Computed values

Calculations on Cr3Si2O7 (P-3m1) with r²SCAN+U yield a volume of 14.7 Å^3/atom.

Calculations on PbGeTeO6 (P312) with r²SCAN+rVV10 yield a volume of 13.6 Å^3/atom.

With r²SCAN, we obtain for Ba3Tm4O9 (R32) a volume of 16.3 Å^3/atom. In experiments on Ba3Tm4O9 (R3), the volume is 16.51 Å³/atom (diffraction).

With r²SCAN+D4, we obtain for SeOCl2 (P21) a volume of 26.1 Å^3/atom.

With PBE, we obtain for EuCuBeSi2 (I-4m2) a volume of 15.9 Å^3/atom.

With r²SCANh, we obtain for Cr2VO6 (Pna21) a volume of 9.6 Å^3/atom.

With r²SCANh, we obtain for calcite LuBO3 (R-3c) a volume of 11.2 Å^3/atom. Experimentally, it has a volume of 11.31 Å³/atom (diffraction).

Calculations on FeGa2 (Fddd) with PBE yield a volume of 13.6 Å^3/atom.

With r²SCAN, we obtain for BaNi2Si4 (I4/mmm) a volume of 19.3 Å^3/atom.

Calculations on NaAcO2 (R-3m) with r²SCAN yield a volume of 16.9 Å^3/atom.

With r²SCAN+rVV10, we obtain for lithium digermanate (Ccc2) a volume of 12.4 Å^3/atom.

With r²SCAN, we obtain for NpPuB8 (Cmmm) a volume of 10.3 Å^3/atom.

Calculations on NaCuMnTe2 (P3m1) with r²SCAN+rVV10 yield a volume of 24.9 Å^3/atom.

Calculations on Co3Ru (P63/mmc) with r²SCAN yield a volume of 11.6 Å^3/atom.

Calculations on rocksalt silver iodide with HSE06+D3 yield a volume of 27.1 Å^3/atom. When AgI (P6mm) is measured, the volume is 34.45 Å³/atom (diffraction).

With r²SCAN, we obtain for Li2CaB2O5 (P21/m) a volume of 11.0 Å^3/atom.